Simulation summary

formula & space group & case & lab value & theory & remark & result \\
\hline
monoclinic Co$_2$La$_4$Mg$_3$ & P2/m, monoclinic & - & - & r2SCAN & - & ΔH$_f$ -0.1 eV atom⁻¹ \\
chromium aluminium carbide MAX phase & - & - & density = 5.1 g/cm³ & r2SCAN & - & mass density 5.27 g/cm3; energy relative to the most stable decomposition products -14 meV per atom; E$_{coh}$ per atom 4.68 eV atom⁻¹; electronic density of states at the Fermi level N(E$_F$) 0.43 per eV per atom \\
Ba2NdAlO5 & P21 & - & - & DD-RSH-CAM & 4f levels left out & calculated band gap 6.8 eV \\
Mg2In2SeS4 & P-3m1 & - & - & HSE06+D3 & - & calculated band gap 1.5 eV \\
tetragonal Ag$_2$CuS$_4$Sb & I-42m, tetragonal & temperature: 300 & - & HSE06 & - & κ$_L$ along the highest-κ$_L$ direction (BTE, HSE06, 300 K) 1.12 W/(m·K); orientation-averaged phonon thermal conductivity at 300 K excluding phonon-isotope scattering (BTE with the HSE06 hybrid functional) 1.07 W/(m·K); proportion of heat-carrying phonon scattering due to 4-phonon interactions at 300 K (Peierls-Boltzmann equation, HSE06 hybrid functional) 32.0 %; Λ at κ$_{cum}$/κ$_L$ = 0.5 (HSE06 phonon BTE, 300 K) 23.2 nm; lattice thermal conductivity along the a axis at 300 K from the Boltzmann transport equation with HSE06 1.12 W/(m·K); lattice thermal conductivity along the b axis at 300 K from the Boltzmann transport equation with HSE06 1.12 W/(m·K) \\
rhombohedral ordered Mg$_{0.5}$Hg$_{0.5}$O & R-3m, rhombohedral & - & - & a photodiode's simulation (drift-diffusion, with HSE06's gap and AMSET on r2SCAN's bands) & - & photodetector bandwidth 6.31 GHz; bandwidth-efficiency product 6.31 GHz; saturation photocurrent density 272.4 A/cm²; QE at 193 nm 100 % \\
tetragonal Bi$_2$NiO$_6$ & P4$_2$/mnm, tetragonal & - & - & r2SCAN+U & - & net spin moment 0.0 μB per atom \\
tetragonal LaOSn & P4/nmm, tetragonal & - & - & r2SCAN+rVV10 & - & phonon mean free path at 50% cumulative lattice thermal conductivity at 300 K (BTE, r2SCAN) 5.7 nm; four-phonon scattering fraction for heat-carrying modes at 300 K from the Boltzmann transport equation with r2SCAN 10.3 % \\
LaZrSbO6 & P312 & - & - & G0W0 from r2SCAN, before the exciton & - & calculated G0W0 band gap without excitonic effects 5.84 eV \\
tetragonal Cu$_2$GeMgTe$_4$ & I-42m, tetragonal & - & - & AMSET without the carriers' screening of phonons (r2SCAN's bands fitted to HSE06's, with spin-orbit coupling) & - & AMSET power factor at 600 K and optimal electron doping along the most favourable axis 23.4 μW/(cm K²); electrical conductivity at an electron concentration of 10¹⁹ cm⁻³ and 600 K (AMSET) 157 S/cm; AMSET-calculated mobility at 600 K for an electron concentration of 10¹⁹ cm⁻³ 98 cm²/Vs \\
rhombohedral N$_3$Ti$_3$Zr & R3m, rhombohedral & - & - & r2SCAN & - & cell volume per atom 12 Å3/atom \\
hexagonal CRuV$_2$ & P6$_3$/mmc, hexagonal & - & - & linear response in r2SCAN & - & electron-phonon coupling constant λ (r2SCAN) 0.69 \\
chalcopyrite silver aluminum ditelluride & - & - & volume = 29.31 Å³/atom (diffraction) & the RPA on the volume (on r2SCAN's orbitals) & - & V$_{RPA}$ 30.49 Å3/atom \\
ZnGa4As4S & R3m & - & - & r2SCAN with the gap of HSE06, with independent particles & - & Im(ñ) of the film at 365 nm 1.43; film n at 365 nm 3.67 \\
tetragonal As$_4$BeSn$_2$Zn & I-42m, tetragonal & - & - & first-order quasi-harmonic phonons in HSE06 (with r2SCAN's k-mesh correction) & - & vibrationally corrected HSE06 volume V at T = 300 K 23.91 Å3/atom; degree of cancellation of the positive part of the thermal expansion by negative-γ phonon modes at 300 K with the HSE06 hybrid functional 7 % \\
monoclinic I$_4$KNbS & C2, monoclinic & - & - & HSE06 & - & calculated direct band gap 1.94 eV; mass density 3.87 g/cm3; energy relative to the most stable decomposition products 44 meV per atom \\
tetragonal Pb$_2$Pt(110) slab & I4/mcm, tetragonal & - & - & r2SCAN & - & WF 3.9 eV \\
orthorhombic Ni$_3$Si$_5$Y$_2$(101) slab & Ibam, orthorhombic & treated as non-magnetic & - & r2SCAN & - & surface energy per unit area 1.5 J m⁻² \\
tetragonal PdSb$_2$Tb & P4/nmm, tetragonal & - & - & r2SCAN & - & intrinsic resistivity at 300 K 43 μΩ-cm \\
rhombohedral Ho$_2$RuZn$_3$(11-20) slab & R-3m, rhombohedral & - & - & r2SCAN & - & surface energy per unit area 1.5 J m⁻² \\
rhombohedral Al$_6$Gd$_2$PtSi$_4$ & R-3m, rhombohedral & - & volume = 19.64 Å³/atom (293 K, diffraction) & r2SCAN & - & cell volume per atom 20 Å3/atom \\
monoclinic O$_7$Ta$_2$Th & C2/m, monoclinic & - & - & HSE06 & - & ΔH$_f$ -3.3 eV atom⁻¹ \\
monoclinic O$_6$Sn$_3$W & C2/c, monoclinic & - & - & DD-RSH-CAM with spin-orbit coupling & - & calculated band gap 3.3 eV \\
trigonal SiSnTe$_3$ & P-31m, trigonal & - & - & r2SCAN+rVV10 & without scattering by electrons; metallic, and in good metals electrons carry most of the heat; the lattice part leaves out scattering by electrons, so may be too high & r2SCAN phonon thermal conductivity in the a direction at 300 K from Boltzmann transport theory 2.65 W/(m·K); lattice thermal cond. κ$_{latt}$ ∥ b (T = 300 K, r2SCAN, Boltzmann eq.) 2.65 W/(m·K); κ$_L$ along c at 300 K (r2SCAN-BTE) 0.95 W/(m·K); LTC in the direction of easiest heat flow at 300 K from the phonon Boltzmann equation at the r2SCAN level 2.65 W/(m·K) \\